Simulation summary

formula; space group; system; observed; functional; volume per atom [Å³ per atom]
orthorhombic Ti₅CrMn₆; Immm, orthorhombic; under uniaxial strain of +3% in the [010] direction; -; DFT-r2SCAN; 12.8
tetragonal Sr₂InBi₅; I4/mmm, tetragonal; -; -; DFT-PBEsol; 30.5
RhCu7; Fm-3m; -; -; PET-MAD-S 1.6 (machine-learned potential); 11.9
K4CdCl6; R-3c; -; volume 28.19 Å³/atom (diffraction); DFT-r2SCAN; 28.6